formula  space group  theory  cell volume per atom [Å³ per atom]  experiment
monoclinic TiLi5P3  No. 15  r2SCANh  16.6  -
C15 TaV2  Fd-3m  DFT-PBE  15.1  volume 15.29 Å³/atom (diffraction)
CsNaO  P4/nmm  DFT-PBE  24.5  -
rhombohedral CaNa4P2  No. 166  DFT (r2SCAN)  22.4  -
HgSO4  Pmn21  DFT-PBE  14.0  volume 12.59 Å³/atom (diffraction)
trigonal Pt2B  No. 164  DFT-PBE  13.4  -
rhombohedral Ca2PI  No. 166  DFT (r2SCAN)  29.8  volume 29.75 Å³/atom (diffraction)
monoclinic VLi3O4  No. 13  DFT-PBE  8.7  VLi3O4 (Pmn21): volume 10.65 Å³/atom (diffraction)
monoclinic Ca3P3N7  No. 9  DFT (r2SCAN)  12.4  -
tetragonal Be2ThKAs3  No. 107  DFT-PBE  21.6  -
monoclinic PbLi2Na2O4  No. 5  DFT (r2SCAN)  11.1  -
Heusler MnCo2Sb  -  DFT-PBE  13.6  -